DFT results

MnReO5 (No. 62) was studied in PBE+U, where its mean atomic volume equals 17 Å3/atom.
AlAg3 (No. 221) was studied in EAM (force field), where its mean atomic volume equals 17 Å3/atom.
Experimentally, Mo3Ga (Pm-3n) has a volume of 15.05 Å³/atom (2 K, diffraction). A15 Mo3Ga was studied in PET-MAD-S 1.6 (machine-learned potential), where its mean atomic volume equals 15 Å3/atom.
ScYLu2O6 (R32) (at 12 GPa) was studied in MACE-MPA-0 (machine-learned potential), where its mean atomic volume equals 13 Å3/atom.
ordered Si0.5Ge0.5 (No. 8) (P = 0.5 GPa) was studied in PBEsol, where its mean atomic volume equals 21 Å3/atom.
LiVO2 (No. 141) (+1.2% [110] uniaxial strain) was studied in PBE, where its mean atomic volume equals 9 Å3/atom.
Within PBE, Cd2HgTe3 (F222) is found to have a mean atomic volume of 36 Å3/atom.
Within LDA, BiSbSe3 (Cm) is found to have a mean atomic volume of 26 Å3/atom.
Within SevenNet-0 (machine-learned potential), ordered Sr0.5Ca0.5FeBi2 (No. 99) (remark: not the ground state) is found to have a mean atomic volume of 27 Å3/atom.
PtPdSi2 (Pmn21) (+0.8% biaxial strain in the (100) plane) was studied in PBE, where its mean atomic volume equals 15 Å3/atom.
Within PET-OMat-S (machine-learned potential), MgNiS2 (Fd-3m) is found to have a mean atomic volume of 16 Å3/atom.
Within PBE+D3(BJ), NbWMo2S8 (No. 25) ((010) in-plane biaxial strain of -3%) is found to have a mean atomic volume of 17 Å3/atom.
ordered Hf0.5Zr0.25Ti0.25N (No. 8) ((001) in-plane biaxial strain of -1.5%) was studied in PET-MAD-S 1.6 (machine-learned potential), where its mean atomic volume equals 11 Å3/atom.
Within MACE-MPA-0 (machine-learned potential), ordered Cd0.25Mg0.75Se0.25Te0.75 (No. 25) is found to have a mean atomic volume of 33 Å3/atom.
Within WC, SnSiGe2 (P-4m2) (+2.4% uniaxial strain along [001]) is found to have a mean atomic volume of 25 Å3/atom.
As measured, AuIn2 (Fm-3m) has a volume of 22.91 Å³/atom (diffraction). Within r2SCAN, blue gold (AuIn2) is found to have a mean atomic volume of 24 Å3/atom.
H2Mg2SiO5 (Imm2) was studied in r2SCAN, where its mean atomic volume equals 12 Å3/atom.
Within r2SCAN, HfPd2 (No. 139) ((001) in-plane biaxial strain of +2.4%) is found to have a mean atomic volume of 17 Å3/atom.
PtNi3SiGe3 (No. 6) ((001) in-plane biaxial strain of -0.8%) was studied in PBEsol, where its mean atomic volume equals 14 Å3/atom.
Within r2SCAN, W3TiSi5 (Cm) is found to have a mean atomic volume of 14 Å3/atom.
Experimentally, Ba2In2O5 (Ima2) has a volume of 16.97 Å³/atom (diffraction). Within PET-MAD-S 1.6 (machine-learned potential), Ba2In2O5 (Ima2) is found to have a mean atomic volume of 17 Å3/atom.
Within AM05, ThC12 (No. 225) is found to have a mean atomic volume of 7 Å3/atom.
Fe3Co2 (No. 12) was studied in PET-OMat-S (machine-learned potential), where its mean atomic volume equals 11 Å3/atom.
As measured, KNbO3 (P4mm) has a volume of 12.98 Å³/atom (diffraction). Within PBEsol, KNbO3 (P4mm) is found to have a mean atomic volume of 13 Å3/atom.
In experiments on S (Fddd), the volume is 25.52 Å³/atom (diffraction). Within TPSS, sulfur (S) (No. 221) is found to have a mean atomic volume of 17 Å3/atom.
Li2MgSn (No. 123) was studied in r2SCAN, where its mean atomic volume equals 19 Å3/atom.
RuNbO4 (Cmmm) was studied in PBE, where its mean atomic volume equals 11 Å3/atom.
Within MACE-MPA-0 (machine-learned potential), PbBiSbTe4 (No. 119) is found to have a mean atomic volume of 36 Å3/atom.
Within TPSS, Si4GeCSn2 (No. 8) ((001) in-plane biaxial strain of +0.75%) is found to have a mean atomic volume of 21 Å3/atom.
Within PBE, Ti2CoNiSi2 (No. 11) is found to have a mean atomic volume of 13 Å3/atom.
Li2CuBr3 (No. 164) was studied in PBEsol, where its mean atomic volume equals 19 Å3/atom.
Ba2ScNbO6 (No. 123) (+0.5% [110] uniaxial strain) was studied in PBE, where its mean atomic volume equals 14 Å3/atom.